Ba3Al2Si2 [Immm], +3% biaxial strain in the (010) plane, other dimensions held by DFT (PBEsol) => mean distance to the nearest neighbour 2.980 Å, shortest distance from Si to its first shell of neighbours 2.580 Å, longest distance from Si to its first shell of neighbours 2.580 Å
BaSi6N8 [Imm2] by GLLB-SC => hole mass (harmonic mean over directions) 2.016 m_e
BaSnO2S [P4/mmm], at 6 GPa by DFT (PBEsol) => lattice constant a 4.174 Å, lattice constant c 4.849 Å, density 6.292 g/cm³, mean distance to the nearest neighbour 2.327 Å, shortest distance from Sn to its first shell of neighbours 2.087 Å, longest distance from Sn to its first shell of neighbours 2.087 Å
ordered LaGa0.5Al0.5Se3 [C2/m] by DFT (LDA) => mean distance from the Se site to its 2 nearest neighbours 2.534 Å
zinc-blende cadmium sulphide [F-43m], -1.5% biaxial strain in the (001) plane, other dimensions held by DFT (PBE) => computed smallest direct gap 1.089 eV [measured: unstrained CdS (sphalerite, F-43m): band gap = 2.42 eV (298 K)]
pyrochlore cadmium pyroantimonate, -2% biaxial strain in the (001) plane by HSE06@PBE => computed band gap 1.99 eV
SrPb3 [Pm-3m] by DFT (r2SCAN) => lattice constant a 5.009 Å, density 9.373 g/cm³, mean distance to the nearest neighbour 3.542 Å, shortest distance from Pb to its first shell of neighbours 3.542 Å, longest distance from Pb to its first shell of neighbours 3.542 Å
half-Heusler yttrium palladium bismuthide [F-43m] by DFT (PBE) => shear modulus (Hill average) 36.80 GPa, Young's modulus (Hill average) 95.50 GPa, elastic constant C11 124.4 GPa, elastic constant C12 55.66 GPa, elastic constant C44 38.52 GPa, Poisson's ratio (Hill average) 0.297
CsSe2O6 [Fd-3m] by DFT (PBE) => elastic Debye temperature 544.2 K
GeSi3 [P-4m2], +1% biaxial strain in the (100) plane by PET-MAD-S 1.6 (machine-learned potential) => energy relative to the unstrained cell 2.244 meV/atom, mean in-plane stress, positive in tension 1.734 GPa
ordered Ru2Si0.5Ge0.5 [P-6m2] by MACE-MPA-0 (machine-learned potential) => volume 13.7 Å³/atom
ordered Ge0.25Si0.75O2 [C2/m] by revTPSS => hole mass (harmonic mean over directions) 1.238 m_e
AuCdSn2 [P-6m2], +1.2% uniaxial strain along [11-20] by DFT (PBE) => density of states within about 0.2 eV of the Fermi level 0.469 states/eV per atom, energy relative to the unstrained cell 0.451 meV/atom, uniaxial stress, positive in tension 0.415 GPa
MnFePdPt [Pmm2] by DFT (LDA) (remark: not the ground state) => density of states within about 0.2 eV of the Fermi level 1.082 states/eV per atom, mean Fermi velocity 2.847 10⁵ m/s, spin polarisation near the Fermi level -12.06 %, largest spin moment on one atom 3.291 μB
AlB2N3 [Cm], +1.2% biaxial strain in the (001) plane by DFT (LDA) => volume 8.8 Å³/atom
RuCuNb2 [P4/mmm] by DFT (PBEsol) (remark: without LO-TO splitting) => highest zone-center phonon 216 cm-1
SrMn2VO6 [C2/m] by PBE+U => largest spin moment on one atom 4.030 μB
TiTaGe2Si2 [F222] by PET-OMAD-S (machine-learned potential) => formation energy -0.51 eV/atom
In5GaP6 [P3m1], -0.75% uniaxial strain along [0001] by HSE06@PBE => computed band gap 1.22 eV
Ta2NbRu3 [P4/mmm] by DFT (PBEsol) => density of states within about 0.2 eV of the Fermi level 0.757 states/eV per atom
Eu2STe [P4/mmm] by DFT (PBE) => density 6.390 g/cm³, mean distance to the nearest neighbour 3.109 Å, lattice constant a 4.397 Å, lattice constant c 6.231 Å, mean distance from the Eu site to its 6 nearest neighbours 3.111 Å
PbZnO2 [P4/nmm], +2% biaxial strain in the (001) plane by DFT (PBEsol) (remark: without LO-TO splitting) => highest zone-center phonon 495 cm-1
stibnite-type bismuth(III) sulfide, -2.4% biaxial strain in the (001) plane by PBE+D3(BJ) => volume 23.5 Å³/atom [measured: unstrained Bi2S3 (Pnma): volume = 24.91 Å³/atom (diffraction)]
face-centered cubic nickel by LDA (VWN) => magnetic moment 0.58 μB/atom [measured: saturation moment per atom = 0.6 μB (fcc)]